DFT results

Within vdW-DF-cx, Br4Cl2CsLiTe (C2) is found to have a calculated bandgap of 2.7 eV.

Within r2SCAN+rVV10, CSe2 (P42/mnm) (started as P41212) is found to have a V/N of 30 A^3/atom.

Within PBEsol, Ir3Re (P63/mmc) is found to have a V/N of 14 A^3/atom.

Pt2Se7TeZr2 (P3m1) was studied in MS0 (remark: doubtful: it includes the strain energy of another functional's geometry), where its formation energy per atom equals -0.9 eV per atom.

Within PBEsol, I6In2RbY (R3) (remark: doubtful) is found to have an average electron effective mass of 1.76 m₀.

Au3Hf2Rh (P4mm) was studied in PET-MAD-S 1.6 (machine-learned potential), where its bulk modulus equals 157 GPa.

Within HSE06, Co8Ga (I4/mmm) is found to have a calculated bandgap of 0.0 eV.

Within PET-OMat-S (machine-learned potential), Pt3RhSi4Sr2 (P-4m2) (remark: without LO-TO splitting) is found to have a top zone-centre optical mode of 327 cm^-1.

C2Si2Ta3Ti (P3m1) was studied in PBEsol, where its electronic DOS in a window of about ±0.2 eV centered on the Fermi energy equals 0.411 states/eV per atom, its G_Hill equals 99.99 GPa, its Hill Young's modulus EH equals 260.2 GPa, its stiffness matrix element C11 equals 288.5 GPa, its stiffness matrix element C12 equals 161.4 GPa and its stiffness matrix element C13 equals 184.5 GPa.

Al3Ga3Mn2 (P2/m) was studied in PBEsol+DMFT, where its largest local d moment surviving at long times in the paramagnet equals 1.800 Bohr magnetons and its instantaneous d-shell moment (maximum over sites) equals 2.475 Bohr magnetons.

CdLi2Te2 (P21/m) was studied in r2SCAN, where its V/N equals 28 A^3/atom.

When Cu2ZnGeS4 (Pmn21) is measured, the smallest direct gap is 2.38 eV (300 K, electrolyte electroreflectance). Within LDA, wurtzite-stannite CZGS is found to have a calculated minimum direct band gap of 0.564 eV.

As measured, unstrained C2Cl2FNS (P212121) has a volume of 20.56 Å³/atom (193 K, diffraction). Within rVV10, C2Cl2FNS (P212121) ((001) biaxial strain, ε = +1.2%) is found to have a V/N of 19 A^3/atom.

Within HSE06, cubic perovskite AgNiF3 (Pm-3m) (remark: doubtful) is found to have a hole eff. mass (directional harmonic avg.) of 5.900 m₀.

Within HSEsol, CsNa2P (Fm-3m) is found to have an average electron effective mass of 0.33 m₀.

Within MACE-MPA-0 (machine-learned potential), CsGeIO6 (P312) is found to have a V/N of 18 A^3/atom.

Li3NbS2Se2 (Cmm2) ((100) biaxial strain, ε = +0.8%) was studied in r2SCAN, where its V/N equals 29 A^3/atom.

Within AM05, Pt5Ta (P-62m) is found to have an electronic DOS in a window of about ±0.2 eV centered on the Fermi energy of 0.712 states/eV per atom.

Within HSE06, Pd3Si (Pm-3m) is found to have a stiffness matrix element C44 of 84.72 GPa, a Poisson's ratio (Voigt–Reuss–Hill average) of 0.339, a polycrystalline longitudinal elastic wave velocity vl of 5.302 km s⁻¹, a polycrystalline transverse sound velocity of 2.615 km s⁻¹ and a Debye temperature ΘD from the average sound velocity of 361.9 K.

AuK3Na2O2Te (P-4m2) ((001) biaxial strain, ε = -2%) was studied in HLE17, where its hole eff. mass (directional harmonic avg.) equals 1.290 m₀.

As measured, unstrained AgAlSe2 (chalcopyrite, I-42d) has a refractive index of 2.47. Within HSE06, chalcopyrite AgAlSe2 (I-42d) (+0.5% uniaxial strain along [001]) is found to have a lowest photon energy hν with α ≥ 10 μm⁻¹ of 3.849 eV, an optical reflectivity at a wavelength of 589 nm of 18.48 %, an index of refraction n for 589 nm light of 2.508, an absorption index k at 589 nm of 0.000, an index of refraction n for 193 nm light of 2.411 and an absorption index k at 193 nm of 1.623.

Within optPBE-vdW, HgP2 (R3m) (remark: without LO-TO splitting) is found to have a top zone-centre optical mode of 509 cm^-1.

Within SG4, SeTe5Y4 (C2/m) ((010) biaxial strain, ε∥ = +2.4%, ε⊥ = 0) is found to have an electronic DOS in a window of about ±0.2 eV centered on the Fermi energy of 0.142 states/eV per atom.

IrK4S4 (C2/m) was studied in PBEsol (remark: not the ground state), where its bulk modulus equals 21 GPa.